{"compound": "Cd4HgSSe4", "space_group": "R3m", "system": "+1.6% biaxial strain in the (0001) plane", "method": "DFT (PBEsol)", "volume [Å³/atom]": 28.0}
{"compound": "In2SrP2", "space_group": "P63/mmc, hexagonal", "method": "DD-RSH-CAM+SOC", "calculated smallest direct gap [eV]": 0.905}
{"compound": "TiTlCsF6", "space_group": "P312, trigonal", "method": "r2SCAN meta-GGA", "energy of formation [eV/atom]": -3.23}
{"compound": "K3Na2Br5", "space_group": "C2/m, monoclinic", "method": "r2SCAN meta-GGA", "density [g/cm³]": 2.916, "mean distance to the nearest neighbour [Å]": 3.105, "lattice constant a [Å]": 14.86, "lattice constant b [Å]": 4.491, "lattice constant c [Å]": 11.06, "β of the conventional cell [°]": 119.8}
{"compound": "Pd3Hg2", "space_group": "C2/m, monoclinic", "system": "in the unit cell of Hg2Ag3", "method": "DFT (PBEsol)", "lowest optical phonon at the zone centre (negative if imaginary) [cm⁻¹]": 60.24}
{"compound": "Pb2CGe", "space_group": "P-4m2", "method": "DFT-LDA", "density of states within about 0.2 eV of the Fermi level [states/eV per atom]": 0.242}
{"compound": "Ir2VTaO8", "space_group": "Immm, orthorhombic", "system": "+0.5% (001) biaxial strain", "method": "DFT (PBEsol)", "net moment [μB/atom]": 0.07}
{"compound": "TaHfO4", "space_group": "I41md, tetragonal", "method": "DFT (PBEsol)", "energy of formation [eV/atom]": -3.02}
{"compound": "WV", "space_group": "Fd-3m, cubic", "system": "-0.75% (111) biaxial strain", "method": "r2SCAN+SOC", "volume [Å³/atom]": 14.5}
{"compound": "L12 Cu3Fe", "method": "SevenNet-0 (machine-learned potential)", "remark": "not the ground state; without LO-TO splitting", "top optical phonon [cm-1]": 209}
{"compound": "LaLuH4", "space_group": "P4/mmm", "system": "1 + 1 superlattice", "method": "r2SCAN meta-GGA", "phonon-limited resistivity at 300 K [μΩ cm]": 24.1}
{"compound": "TiSi2C3", "space_group": "P63mc", "system": "+2% uniaxial strain along [0001]", "method": "r2SCAN meta-GGA", "energy relative to the unstrained cell [meV/atom]": 5.595, "uniaxial stress, positive in tension [GPa]": 8.036}
{"compound": "TiYGe", "space_group": "P4/nmm, tetragonal", "method": "r2SCAN meta-GGA", "volume [Å³/atom]": 21.0, "experimental value": "volume 20.85 Å³/atom (diffraction)"}
{"compound": "LaOH", "space_group": "F-43m", "method": "r2SCAN+D3(BJ)", "mean electronic relative permittivity": 4.498, "long-wavelength refractive index (mean over directions)": 2.121, "birefringence (extraordinary less ordinary index)": 0.000}
{"compound": "AuZnPd2Sc2", "space_group": "Amm2, orthorhombic", "method": "DFT (PBEsol)", "remark": "without LO-TO splitting", "top optical phonon [cm-1]": 259}
{"compound": "Al2S2Te", "space_group": "I41md, tetragonal", "method": "HSE06 hybrid DFT", "volume [Å³/atom]": 25.8}